Crystal	Symmetry	Case	Theory	Remark	Result	measured
GaAl3AsSb3	Amm2	at a pressure of 2 GPa	PBE0	-	volume 26.8 Å³ per atom	-
TaWAs2	Imm2	-	DFT (PBEsol)	-	bulk modulus 207 GPa	-
LiGdPtGe2	I-4m2	-	DFT (PBEsol)	-	lowest optical phonon at the zone centre (negative if imaginary) 83.93 cm⁻¹	-
TiNb2Cr	P4/mmm	-	DFT (PBEsol)	doubtful: the cell is unstable against strain in DFT	elastic constant C11 260.2 GPa; elastic constant C12 135.4 GPa; elastic constant C13 134.1 GPa; elastic constant C33 215.9 GPa; elastic constant C44 -20.87 GPa	-
K3ZnF6	P-1	(001)-plane biaxial strain: +3%	DFT (r2SCAN)	-	longest distance from F to its first shell of neighbours 1.956 Å; strain normal to the (001) plane -5.261 %	-
PdAs2	C2/c	-	DFT (r2SCAN)	-	volume 19.9 Å³ per atom	PdAs2 (Pa-3): volume = 17.81 Å³/atom (diffraction)
Nb4Pt	C2/m	-	DFT (r2SCAN)	-	mean distance from Nb to its 14 nearest neighbours 3.007 Å	-
BeCd4S5	I-4	at a pressure of 1 GPa	DFT (r2SCAN)	without LO-TO splitting	top optical phonon 494 cm⁻¹	-
Sn2SiGe3	P3m1	-	DFT (PBEsol)	without LO-TO splitting	top optical phonon 339 cm⁻¹	-
SnPAsO6	P312	cell parameters taken from SnVAsO6	DFT (PBEsol)	-	lowest optical phonon at the zone centre (negative if imaginary) 106.4 cm⁻¹	-
Y2TaNbO8	C2	-	DFT (LDA)	-	energy of formation -3.64 eV per atom	-
Al5As3Sb2	I-4m2	-	PET-OMAD-S+D3(BJ) (machine-learned potential)	-	bulk modulus 64 GPa	-